Simulation summary

According to DFT-PBEsol, SrSnPbTe₃ (Imm2) (remark: doubtful) has an ε∞ (isotropic average) of 18.99 and a n∞ (orientational average) of 4.358.
At the PET-OMat-S (machine-learned potential) level, BaEu₄Mg (P4/mmm) shows an average volume per atom of 43 Å3/atom.
At the SevenNet-0 (machine-learned potential) level, Ru₄NiRh₃P₄ (P4̄3m) shows a polycrystalline shear modulus in the Voigt-Reuss-Hill approximation of 55.28 GPa, an isotropic Young's modulus in the Voigt–Reuss–Hill (VRH) scheme of 154.1 GPa, a c11 of 344.4 GPa, a c12 of 191.3 GPa, a c44 of 44.38 GPa and a ν_VRH of 0.394.
According to DFT-PBEsol, Ca₅MgSe₆ (Cm) has an average volume per atom of 33 Å3/atom.
At the HISS level, aluminum phosphate (AlPO₄) (P2₁) ((001) plane strained biaxially by -1.2%) shows a calculated energy band gap of 8.4 eV. In the lab, unstrained AlPO4 (phase not stated) shows an optical gap of 8.1 eV.
According to DFT (r2SCAN), LaRhAs (I4₁md) ((001) plane strained biaxially by -2.25%) has an a of 4.113 angstrom, a unit cell dimension c of 15.35 angstrom, a mass per unit volume of 8.103 g/cm³, a mean nearest-neighbour (NN) spacing of 2.691 angstrom, a shortest Rh nearest-neighbour distance of 2.465 angstrom and a maximum first-shell bond length around rhodium of 2.478 angstrom. Measurements on unstrained LaRhAs (I41md) find a = 4.187, c = 14.95 Å (diffraction).
According to DFT-PBEsol, Sr₂Cd₂SiGe (P4mm) has a DOS near EF (about ±0.2 eV) of 0.219 states/eV per atom, a polycrystalline shear modulus in the Voigt-Reuss-Hill approximation of 30.31 GPa, an isotropic Young's modulus in the Voigt–Reuss–Hill (VRH) scheme of 75.09 GPa, a c11 of 93.25 GPa, a c12 of 19.15 GPa and a c13 of 31.19 GPa.
According to DFT (LDA), CaRu₃SnGe (P6̄m2) has a total magnetic moment per atom of 0.0 Bohr magnetons per atom.
According to hybrid DFT (HSE06), Sr2Ta2O7 (Cmcm) (at 10 GPa) has a calculated minimum direct energy gap of 4.369 eV. Experimentally, Sr2Ta2O7 (Cmcm) at ambient pressure has a band gap of 4.6 eV (powder).
According to hybrid DFT (HSE06), HgSnSeTe (P3m1) (on the lattice of HgZnSeTe) has a DOS near EF (about ±0.4 eV) of 0.170 states/eV per atom.
At the DFT (r2SCAN) level, YZn₂Al (R3̄m) (at the lattice parameters of YPd₂Al) shows a ρ0λ within the basal plane of 15.72 10⁻¹⁶ Ω m² and a (ρλ)_c of 10.27 10⁻¹⁶ Ω m².
At the DFT (r2SCAN) level, K₃CuAg₂C₆ (C2/m) shows a mean nearest-neighbour (NN) distance of copper for a coordination number of 2 of 1.834 angstrom and a mean nearest-neighbour (NN) distance of silver for a coordination number of 2 of 2.027 angstrom.
At the DFT (LDA) level, W₂ZrMoS₈ (P3m1) (at the lattice parameters of W₂TiMoS₈) shows a calculated energy band gap of 0.0 eV.
At the PET-MAD-S 1.6 (machine-learned potential) level, InGaSn2 (P4/mmm) shows a lowest optical phonon frequency at Γ (imaginary shown as negative) of 26.80 cm^-1.
At the DFT (r2SCAN) level, Cd₈Al (I4/mmm) shows a mass per unit volume of 8.050 g/cm³, a mean nearest-neighbour (NN) spacing of 3.076 angstrom, an a of 9.337 angstrom, a unit cell dimension c of 4.383 angstrom and a mean distance d_avg of the 12 nearest atoms from the Cd site of 3.111 angstrom.
According to hybrid DFT (HSE06), BaSrBi₂O₂S₃ (Cm) (remark: without LO-TO splitting) has a highest optical phonon frequency at Γ of 582 cm^-1.